Compound  Space group  System  Theory  Remark  Result  measured
trigonal TaSi₄C₅  P3m1, #156  -  rev-vdW-DF2  doubtful: it includes the strain energy of another functional's geometry  heat of formation -0.09 eV atom⁻¹  -
orthorhombic RuCa₂O₄  Cmce, #64  +1% equibiaxial strain in (001)  PET-OMat-S (machine-learned potential)  -  mean atomic volume 12.8 Å^3/atom  unstrained RuCa2O4 (Pbca): volume = 12.69 Å³/atom (diffraction)
orthorhombic ordered Nb₀.₇₅Ta₀.₂₅O₂  C222, #21  +2% equibiaxial strain in (100)  PET-OMat-S (machine-learned potential)  -  mean atomic volume 12.8 Å^3/atom  -
WReS2Te2  P-6m2  -  DFT-LDA  -  mean atomic volume 19.9 Å^3/atom  -
orthorhombic AlTa  Cmmm, #65  -  rev-vdW-DF2  -  heat of formation -0.21 eV atom⁻¹  AlTa (phase not stated): formation enthalpy = -19.2 kcal/mol (298 K)
trigonal PbAg₂AsI  P3m1, #156  -  DFT (PBEsol)  -  Debye temperature derived from elastic moduli 148.1 K  -
hexagonal AlInSe₃  P6₃/mmc, #194  -  DFT-LDA  doubtful: it includes the strain energy of another functional's geometry  heat of formation -0.57 eV atom⁻¹  -
orthorhombic SbBiO₄  Cmcm, #63  -  DFT (PBEsol)  -  G_VRH 51.43 GPa; E_VRH 133.0 GPa; VRH Poisson's ratio 0.293; longitudinal sound speed in the polycrystalline material 4.820 km s⁻¹; S-wave velocity of the polycrystalline material 2.609 km s⁻¹  -